Computed values

Calculations on In2Ga3As4Sb (I-4m2) with PET-OMAD-S (machine-learned potential) yield an E_form of -0.20 eV per atom.
With HSE06, we obtain for Ni4HfS4 (I-42m, no. 121) (biaxially strained by -0.5% in the (110) plane) a mean atomic volume of 16.4 A^3/atom.
With HSE06+BSE, we obtain for SrSiF6 (strontium hexafluorosilicate) (R-3, no. 148) a binding energy E_b of the lowest-energy direct exciton of 2.201 eV and a refractive index at λ = 589 nm from the Bethe–Salpeter equation of 1.394.
Calculations on MnV (Imma, no. 74) with r2SCAN yield a theoretical bandgap of 0.00 eV.
With r2SCAN-L, we obtain for ordered Hf0.5Zr0.5SiC2 (P3m1, no. 156) (remark: doubtful) a m_e* of 0.70 m_e.
Calculations on Ag2Mn (C2/m, no. 12) (biaxially strained by +0.5% in the (010) plane) with PBEsol yield a maximum distance from Ag to its first-shell neighbors of 2.920 Å and a lattice strain perpendicular to the (010) planes of -0.753 %.
With rVV10, we obtain for Na2H11PO8 (Pmn21) (+3% uniaxial strain along [100], other dimensions held) an E_strain of 1.398 meV atom⁻¹ and a uniaxial stress (tension positive) of 1.533 GPa.
With evGW0@r2SCAN, we obtain for Al2Ga2SnO8 (C2/m) a theoretical bandgap of 5.59 eV.
Calculations on a sheet of ZrS2 (on the lattice of SnS2) with MS2 yield an E_vac − E_CBM of 5.26 eV.
With r2SCAN, we obtain for Sn3Pb4S6Se (Cm, no. 8) (under uniaxial strain of +2% in the [010] direction, other dimensions fixed) (remark: doubtful: a control may not isolate what it is meant to, or may not be quite as described) a theoretical bandgap of 0.34 eV.
With HSE06, we obtain for LaAgW2O8 (I-4) (+1% uniaxial strain along [110]) a theoretical E_g^dir of 4.760 eV, an E_strain of 0.301 meV atom⁻¹ and a uniaxial stress (tension positive) of 0.795 GPa.
Calculations on InS (indium monosulfide) (Pnnm, no. 58) (under uniaxial strain of +0.5% in the [001] direction) with HSE06 yield a mean atomic volume of 25.6 A^3/atom. In the lab, unstrained InS (Pnnm) shows a volume of 23.29 Å³/atom (diffraction).